Computed values

| Compound | Symmetry | Theory | Volume [Å³/atom] | experimental value |
|---|---|---|---|---|
| Pb2SiS4 | P21 | DFT (PBE) | 27.3 | Pb2SiS4 (P21/c): volume 24.43 Å³/atom (diffraction) |
| FeGa3O6 | Cm | DFT (r2SCAN) | 10.7 | - |
| K₂OsNCl₅ | I4mm | DFT (PBE) | 27.2 | K2OsNCl5 (Pnma): volume 24.83 Å³/atom (diffraction) |
| PbCrO(BO₃) | Pnma | r²SCAN+U | 12.2 | volume 12.00 Å³/atom (diffraction) |
| beta-Fe₂O(PO₄) | - | DFT (PBE) | 11.5 | volume 11.13 Å³/atom (17 K, diffraction) |
| EuW2Si2C | P4/mmm | DFT (r2SCAN) | 16.0 | - |
| VSiB | Cmcm | DFT (PBE) | 10.1 | - |
| Na₂CoS₂ | Ibam | DFT (r2SCAN) | 20.2 | - |
| ZnNi₂O₄ | I4₁/a | r²SCAN+U | 9.8 | - |
| K₂Mn₃V₈O₁₇ | C2 | r²SCAN+U | 12.3 | - |
| CoTiO₃ | R3c | DFT (r2SCAN) | 10.2 | CoTiO3 (R-3): volume 10.27 Å³/atom (diffraction) |
| TmIrPd₈ | P4/m | DFT (r2SCAN) | 15.5 | - |
| Hf₄Nb₂BeP | C2 | DFT (r2SCAN) | 18.0 | - |
| Ti₂PbN | P6₃/mmc | DFT (r2SCAN) | 15.2 | - |
| CoCr4O10 | P42/mnm | r²SCAN+U | 9.3 | - |
| Cs₂SnO₂Se | Cmcm | r²SCAN+rVV10 | 25.4 | - |
| BaAgFeIrO₆ | R3 | r²SCAN+U | 12.2 | - |
| MnBr₃ | R3 | r²SCAN+rVV10 | 27.1 | - |
| Ba2Zn(BO3)2 | R-3m | DFT (r2SCAN) | 12.5 | Ba2Zn(BO3)2 (Pca21): volume 15.12 Å³/atom (diffraction) |
| Ba₃N₂(CN₂)₂ | C2/m | r²SCANh | 20.3 | - |
| CeNb₂O₆ | Pbcn | r²SCAN+U | 13.1 | - |
| 12R-Ba₄PrMn₃O₁₂ | - | DFT (r2SCAN) | 14.4 | volume 13.85 Å³/atom (diffraction) |
| LuCoSi₂ | Cmcm | DFT (r2SCAN) | 15.4 | - |
| Ba₄CrO₅ | Cmcm | DFT (r2SCAN) | 19.6 | - |
| Ba₂AlOsO₆ | Fm3̄m | DFT (r2SCAN) | 12.4 | - |
| orthorhombic RuTe₂ | - | r²SCAN+rVV10 | 22.9 | volume 22.66 Å³/atom (diffraction) |
| K₂HgI₄ | P2₁ | r²SCAN+rVV10 | 41.4 | K2HgI4 (P31c): volume 63.02 Å³/atom (diffraction) |
| Pu₂Tc₃Ru₃B₄ | P6/mmm | DFT (PBE) | 13.4 | - |
| Pd(BF₄)F | P2₁ | DFT (r2SCAN) | 15.0 | - |
| Ga(OH)F₂ | C2/c | DFT (r2SCAN) | 9.2 | - |
| K₂HfO₃ | Cmcm | DFT (r2SCAN) | 17.7 | - |
| CsRbAt₂ | I4₁/amd | DFT (r2SCAN) | 58.9 | - |